Calculated properties

1. tetragonal PbF₂ [P4₂/mnm]: r2SCAN+rVV10 calculated E_gap 3.94 eV; vs lab value: PbF2 (CaF2 type, Fm-3m): band gap = 5.0 eV (approximate)
2. TaSbO3 [I-4]: HSE06 calculated E_gap 1.57 eV
3. KPdVF6 [R3]: r2SCAN+U crystallographic density Dx 3.79 g/cm^3, E_compound − E_competing phases 98 meV per atom
4. orthorhombic LiCoAlH₅ [Imm2], no spin: r2SCAN formation energy per atom -0.17 eV per atom
5. Tl2LuInSe4 [I-42m]: HSE06 calculated E_gap 1.35 eV
6. triclinic TeClF₅ [P1̄]: r2SCAN+D4 crystallographic density Dx 3.48 g/cm^3
7. Rb2O [P21/c]: r2SCAN volume 26.0 Å³ per atom; vs lab value: Rb2O (Fm-3m): volume = 25.52 Å³/atom (diffraction)
8. cubic perovskite CsCdF₃: PBE0 calculated min. direct gap 7.34 eV, crystallographic density Dx 5.50 g/cm^3, E_compound − E_competing phases -16 meV per atom; vs lab value: density = 5.639 g/cm³ (perovskite (cubic), 298 K, X-ray)
9. orthorhombic Na₅TlO₄ [P2₁2₁2]: r2SCAN crystallographic density Dx 4.32 g/cm^3, E_compound − E_competing phases 24 meV per atom, cohesive energy 3.20 eV per atom
10. rhombohedral Ba₃GaGeH₅ [R3m]: DD-RSH-CAM with spin-orbit coupling offset of the lowest direct gap above the band gap calculated with DD-RSH-CAM 0.03 eV
11. rhombohedral ZnSi₂O₂N₂ [R3̄m]: r2SCAN+rVV10 net magnetic moment μ 0.00 μB/atom
12. hexagonal CeMgPt [P6̄2m]: PBE net magnetic moment μ 0.25 μB/atom
13. ZrPtGe [Pnma]: r2SCAN+rVV10 net magnetic moment μ 0.00 μB/atom
14. V₂GaN MAX phase, no spin: r2SCAN modulus of rigidity 107 GPa, elastic modulus (E) 269 GPa
15. triclinic Pd₃As₅Br₂₁ [P1̄]: HSE06 calculated min. direct gap 2.49 eV
16. tetragonal CsCr₂F₆ [I4₁/amd]: r2SCAN+U largest local moment 2.84 μB, Js 0.57 T, unsigned degree of spin polarisation at EF 100 %, ferromagnetic stabilization energy relative to the lowest competing magnetic order 4 meV per magnetic atom